monoclinic TaS$_2$ (tantalum(IV) sulfide) (C2/m) by r2SCAN, from the optical spectrum -> intraband plasma frequency 2.68 eV; vs measured: TaS2 (P63/mmc): plasma energy = 2.98 eV (roughly, in the basal plane, from the integrated optical conductivity, on a single crystal)
cubic Ba$_2$CaMoO$_6$ (Fm$\bar{3}$m) by hybrid DFT (HSE06) -> calculated bandgap 3.54 eV
B2 PdAl by DFT (r2SCAN) -> density ρ 7.80 g cm⁻³, atomisation energy per atom 4.74 eV atom⁻¹, density of states at the Fermi energy 0.297 per eV per atom; vs measured: density = 7.812 g/cm³ (cubic, phase stable above 1128 K, X-ray)
trigonal Y$_2$O$_2$(CN$_2$) (yttrium dioxymonocyanamide) (P$\bar{3}$m1) by the Bethe-Salpeter equation (on r2SCAN's bands) -> Bethe-Salpeter binding energy E$_b$ of the first singlet exciton 0.858 eV, splitting between the lowest singlet and the lowest bright exciton 669 meV, total oscillator strength density of the lowest-lying bright exciton 0.35 per nm³
LiTi2Al3 (Cmmm) by DFT-PBEsol -> E$_f$ -0.32 eV atom⁻¹
rhombohedral W$_2$PSe$_4$Cl$_3$ (R3) by r2SCAN+rVV10 -> volume per atom 24.6 Å³/atom
trigonal SrMg$_2$F$_6$ (P$\bar{3}$1m) by hybrid DFT (HSE06) -> calculated bandgap 9.38 eV
HgPdCl6 (R-3c) by r2SCAN+rVV10 -> electric field gradient V$_{zz}$ at the Cl site 26.90 10²¹ V/m², asymmetry parameter of the electric field gradient at the chlorine site 0.50, ³⁵Cl NQR frequency 27.63 MHz, ³⁵Cl nuclear quadrupole coupling constant 53.13 MHz
tetragonal MgAu$_2$ (I4/mmm) by r2SCAN, from the optical spectrum -> intraband plasma frequency 8.11 eV
hexagonal SrGaAl (P6$_3$/mmc) by DFT (r2SCAN) -> E$_f$ -0.46 eV atom⁻¹
hexagonal BeNiN (P$\bar{6}$m2) by DFT (r2SCAN) -> density ρ 5.08 g cm⁻³, energy relative to competing phases 207 meV per atom, atomisation energy per atom 4.89 eV atom⁻¹, density of states at the Fermi energy 0.53 per eV per atom
rhombohedral GaBN$_2$ (R$\bar{3}$m) by hybrid DFT (HSE06) -> calculated minimum direct band gap 4.36 eV, density ρ 4.48 g cm⁻³, energy relative to competing phases 533 meV per atom
Heusler Rh$_2$ZrSn (Fm$\bar{3}$m) by DFT-PBE -> E$_f$ -0.74 eV atom⁻¹
Li3Mg3GaPb2 (P-62m) by DFT (r2SCAN) -> density ρ 5.06 g cm⁻³, atomisation energy per atom 2.30 eV atom⁻¹, density of states at the Fermi energy 0.291 per eV per atom
triclinic AgC$_4$N$_3$ (silver tricyanomethanide) (P$\bar{1}$) by DFT (r2SCAN) -> high-frequency relative permittivity 3.40
CsSn(CO3)F (Cm) by hybrid DFT (HSE06) -> calculated bandgap 4.43 eV
tetragonal Sr$_2$TiTaO$_5$S (P4mm) by DFT (r2SCAN) -> E$_f$ -3.06 eV atom⁻¹
hexagonal HfZrS (P$\bar{6}$m2) by DFT-PBEsol -> volume per atom 19.3 Å³/atom
orthorhombic LiBi(CO$_3$)$_2$ (Pmc2$_1$) by DFT (r2SCAN) -> magnetic moment per atom 0.00 Bohr magnetons per atom
K2MgF4 (Fd-3m) by DFT (r2SCAN) -> E$_f$ -3.24 eV atom⁻¹
tetragonal LaCu$_5$PO (P4/nmm) by r2SCAN+rVV10 -> density ρ 7.40 g cm⁻³, energy relative to competing phases 13 meV per atom, atomisation energy per atom 4.90 eV atom⁻¹, density of states at the Fermi energy 0.28 per eV per atom
NaAlI4 (Pmn21) by hybrid DFT (HSE06) -> calculated minimum direct band gap 4.30 eV
trigonal Al$_2$Si$_2$O$_7$ (P$\bar{3}$1m) by HSE06, of the electrons alone, at long wavelengths -> birefringence δ 0.028, refraction index 1.583; vs measured: Al2Si2O7 (high-pressure phase): refractive index = 1.757 (at 589 nm, mean index, synthesised above about 100 kbar, possible OH content)
hexagonal Re$_3$B$_4$C (P$\bar{6}$m2) by DFT (r2SCAN) -> density ρ 13.69 g cm⁻³, energy relative to competing phases 110 meV per atom, atomisation energy per atom 7.13 eV atom⁻¹, density of states at the Fermi energy 0.28 per eV per atom
rhombohedral CdHfN$_2$ (R$\bar{3}$m) by DFT (r2SCAN) -> calculated bandgap 2.13 eV
cubic Sr$_2$Ca$_6$P (Fm$\bar{3}$m) by DFT (r2SCAN) -> magnetic moment per atom 0.13 Bohr magnetons per atom
LiNi3O4 (I4/mmm) by DFT (r2SCAN) -> site magnetic moment (max.) 1.56 Bohr magnetons, saturation magnetic polarisation J$_s$ 0.00 T, absolute spin polarisation at the Fermi level 0.0 %
tetragonal LaThTe (I4/mmm) by r2SCAN+rVV10 -> density ρ 8.86 g cm⁻³, atomisation energy per atom 5.44 eV atom⁻¹, density of states at the Fermi energy 0.604 per eV per atom
SrZrN2 (R-3m) by r2SCAN, of the electrons alone, at long wavelengths -> refraction index 3.011, birefringence δ 0.207
BiTeI (P3m1) by HSE06+D3 -> E$_f$ -0.37 eV atom⁻¹; vs measured: formation enthalpy = -82.58 kJ/mol (298 K, EMF data of Aliev and Babanly 2008)
monoclinic Ni(OH)$_2$ (nickel(II) hydroxide) (Cm) by derived from harmonic phonons (r2SCAN, with PBEsol+U's Born charges) -> r2SCAN harmonic volumetric specific heat at 298 K 3.17 MJ/(m³·K)
trigonal Sc$_2$MoC$_2$N (P$\bar{3}$m1) by linear response in PBEsol -> electron-phonon coupling constant λ 1.17